DFT results

Compound; Symmetry; Case; Theory; Remark; Result; observed
FeB-type titanium monosilicide; Pnma; uniaxially strained by +2% along [010]; DFT-LDA; -; "lattice constant a 6.350 Å; lattice constant b 3.665 Å; lattice constant c 4.918 Å; density 4.407 g/cm³; mean distance to the nearest neighbour 2.462 Å; shortest distance from Si to its first shell of neighbours 2.398 Å"; "TiSi (Pnma): a = 6.55, b = 3.64, c = 4.99 Å (published cell of synthetic TiSi, on the paper's own axes); unstrained TiSi (orthorhombic, Pnma): density 4.34 g/cm³ (printed as specific gravity)"
Hf₃SnS₈; I-42m; -; HSE06@PBE; -; computed smallest direct gap 2.235 eV; -
Sn₂Ge₃Si₃; P3m1; -; MS2; doubtful: it includes the strain energy of another functional's geometry; formation energy 0.13 eV/atom; -
CaIn2ZrO6; R32; -; DFT (PBE); -; volume 13.5 Å³/atom; -
tetragonal perovskite barium titanate; -; pressurized to 4 GPa; DFT (PBEsol); -; volume 12.4 Å³/atom; BaTiO3 (P4mm) at ambient pressure: volume 12.81 Å³/atom (298 K, diffraction)
NiCO3; R-3c; +1% biaxial strain in the (0001) plane; mBJ; -; net magnetic moment 0.00 μB/atom; -
GaAl3P2As2; P3m1; -; r²SCAN+D3(BJ); -; formation energy -0.61 eV/atom; -
indium(III) telluride; -; freestanding sheet, cell parameters taken from Sb₂Te₃; DFT-LDA; -; lowest optical phonon at the zone centre (negative if imaginary) -58.99 cm⁻¹; -
rock-salt barium telluride; Fm-3m; -; DFT (PBE); -; "Poisson's ratio (Hill average) 0.255; longitudinal speed of sound in a polycrystal 3.198 km/s; transverse speed of sound in a polycrystal 1.833 km/s; elastic Debye temperature 171.1 K"; -
Si5GeN8; Cc; -1% biaxial strain in the (001) plane; r2SCAN meta-GGA; -; "lattice constant a 7.727 Å; lattice constant b 13.43 Å; lattice constant c 5.707 Å; density 3.647 g/cm³; mean distance to the nearest neighbour 1.727 Å; shortest distance from N to its first shell of neighbours 1.711 Å"; -
tin disulfide; Fd-3m; (001) in-plane biaxial strain of +2.25%, no out-of-plane cell relaxation; DFT (PBE); doubtful; hole mass (harmonic mean over directions) 1.111 m_e; -
In₃GaNAs₃; Pmm2; -; PET-OMAD-S (machine-learned potential); -; "shear modulus (Hill average) 30.12 GPa; Young's modulus (Hill average) 78.81 GPa; Poisson's ratio (Hill average) 0.308; Vickers hardness (empirical estimate) 4.549 GPa; longitudinal speed of sound in a polycrystal 4.310 km/s; transverse speed of sound in a polycrystal 2.270 km/s"; -
AuTlAsCl; P3m1; pressurized to 4 GPa; optB88-vdW; doubtful; mean Fermi velocity 2.819 10⁵ m/s; -
α-tungsten; -; -; revPBE; -; volume 16.3 Å³/atom; volume 15.85 Å³/atom (298 K, diffraction)
WVN₂; P-3m1; -; SCAN; -; computed band gap 0.00 eV; -
vacancy-ordered double perovskite Cs2PbCl6; Fm-3m; +2.25% uniaxial strain along [111], other dimensions held; PBE+D3(BJ); doubtful; hole mass (harmonic mean over directions) 2.225 m_e; -
NaPbZrNbO₆; F-43m; -; revPBE; -; computed smallest direct gap 2.590 eV; -
MgZnSe₂; P-4m2; (100) plane strained biaxially by -0.5%; HSE06@PBE; -; computed band gap 2.65 eV; -
Fe3CoPdNi7; Pmm2; +1.5% biaxial strain in the (001) plane, other dimensions held; DFT (PBEsol); -; "mean distance to the nearest neighbour 2.477 Å; shortest distance from Fe to its first shell of neighbours 2.448 Å; longest distance from Fe to its first shell of neighbours 2.607 Å"; -
coesite (silica); C2/c; -; non-SCC DFTB (tight binding); -; volume 11.0 Å³/atom; volume 11.45 Å³/atom (diffraction)
orthorhombic nickel germanide; Pnma; uniaxially strained by -1.6% along [100]; DFT (PBE); -; "density of states within about 0.2 eV of the Fermi level 0.333 states/eV per atom; energy relative to the unstrained cell 1.696 meV/atom; uniaxial stress, positive in tension -2.210 GPa"; -
LaRu₃SiSb; P-6m2; uniaxially strained by +1.6% along [1-100]; DFT (PBEsol); -; volume 18.2 Å³/atom; -
ScGaO3; R3c; -; DFT (PBEsol); -; volume 10.6 Å³/atom; -
rock-salt scandium monosulfide; Fm-3m; -; DFT-LDA; -; volume 16.6 Å³/atom; volume 17.23 Å³/atom (diffraction)